First-principles data

## B1 indium mononitride
PBE results
K0: 161 GPa
expt.: bulk modulus 170 GPa

## CrF6K2Mg [I4/mmm], at p = 5 GPa
PET-OMat-S (machine-learned potential) results
cell volume per atom: 13.4 Å3/atom

## KTaO3 [Pm-3m], -1.2% biaxial strain in the (001) plane
GW (G0W0@LDA) results
calculated minimum direct energy gap: 4.350 eV
expt.: unstrained KTaO3 (Pm-3m): smallest direct gap 4.35 eV (single crystal, spectroscopic ellipsometry)

## trinickel tellurate [R3]
PBE0 results
calculated band gap Eg: 3.14 eV
expt.: band gap 2.6 eV (single crystal, optical transmittance)

## ordered Si0.875Ge0.125 [Cm]
MACE-MPA-0 (machine-learned potential) results
cell volume per atom: 20.9 Å3/atom

## Fe2Hf [Fd-3m], alternating spin-up and spin-down (001) planes
r²SCAN results
net magnetization: 0.00 μB/atom
expt.: Fe2Hf (Fd-3m): saturation moment per atom 1.12 μB (4.2 K, saturation magnetization)

## P-copper tungsten sulfide
PBE+D3(BJ) results
remark: without LO-TO splitting
maximum zone-center phonon frequency (no LO-TO splitting): 450 cm^-1

## Fe2MnNi9 [Cmmm], at p = 3 GPa
PBEsol results
maximum first-shell bond length around manganese: 2.483 Å
ΔV/V0: -1.331 %

## N2NbTi [P4/mmm]
MACE-MPA-0 (machine-learned potential) results
energy relative to the Pmm2 phase: -91.26 meV atom⁻¹

## titanium(IV) oxide-B, (001) plane strained biaxially by +1.5%
GFN1-xTB (tight binding) results
strain energy Es: 4.189 meV atom⁻¹
half-trace of the in-plane stress tensor (compression negative): 4.087 GPa

## FePd3 [P4/mmm]
MACE-MPA-0 (machine-learned potential) results
remark: not the ground state
cell volume per atom: 14.8 Å3/atom

## BaO6PbZr2 [Pmm2], (001) plane strained biaxially by -3%
vdW-DF results
cell volume per atom: 15.3 Å3/atom

## O6SnSrTi2 [P4/mmm]
PBEsol results
remark: doubtful
CBM effective mass: 0.59 m_0

## LiAgCl2 [R-3m], -2% uniaxial strain along [0001]
r²SCAN results
cell volume per atom: 19.1 Å3/atom

## ordered Zr0.75Hf0.25O2 [P-4m2], using the Zr3TiO8 cell parameters
PBEsol results
calculated band gap Eg: 4.11 eV

## Cu2Ni [I4/mmm], (001) plane strained biaxially by +1.6%
PBE results
mean magnitude of the group velocity on the Fermi surface: 4.412 10⁵ m/s
strain energy Es: 1.982 meV atom⁻¹
half-trace of the in-plane stress tensor (compression negative): 1.595 GPa

## FeMnNi6 [P4/mmm], (001) plane strained biaxially by +0.75%
PBE results
lattice parameter a: 3.586 Å
c-axis length: 7.048 Å
mass per unit volume: 8.482 g cm⁻³
average nearest-neighbor distance: 2.503 Å
smallest first-neighbour distance of nickel: 2.492 Å
maximum first-shell bond length around nickel: 2.536 Å

## BiLiPb [F-43m]
MACE-MPA-0 (machine-learned potential) results
frequency of the lowest Γ-point optical mode (negative values denote imaginary frequencies): 85.61 cm^-1

## Eu2OTe [R-3m]
MACE-MPA-0 (machine-learned potential) results
modulus of rigidity (Hill average): 22.10 GPa
Young's modulus (Voigt–Reuss–Hill average): 58.65 GPa
elastic constant C11: 75.41 GPa
elastic constant C12: 53.65 GPa
elastic constant C13: 39.18 GPa
elastic constant C33: 94.53 GPa

## defect chalcopyrite zinc selenogallate, (001) plane strained biaxially by +2%
PET-OMat-S+D3(BJ) (machine-learned potential) results
strain energy Es: 3.453 meV atom⁻¹
half-trace of the in-plane stress tensor (compression negative): 1.116 GPa

## AsIn6P5 [C222], (001) plane strained biaxially by -1.6%
LDA results
cell volume per atom: 25.0 Å3/atom

## Pt2Si2Th [I4/mmm], -3.6% biaxial strain parallel to (100), zero out-of-plane strain
LAK results
mean density of states in a window of roughly ±0.2 eV centred on EF: 0.412 states/eV per atom

## Ag5Cl2PS4 [Amm2], [001], [100] shear strain component = +1.12%
PBE0@PBE results
calculated band gap Eg: 3.34 eV
expt.: unstrained Ag5Cl2PS4 (Amm2): optical gap 2.71 eV (at room temperature, by diffuse reflectance)

## Al2InN4Sc [P2/m]
r²SCAN results
mass per unit volume: 5.524 g cm⁻³
average nearest-neighbor distance: 2.112 Å
lattice parameter a: 5.258 Å
length of lattice vector b: 3.062 Å
c-axis length: 5.333 Å
β (conventional cell): 109.2 degrees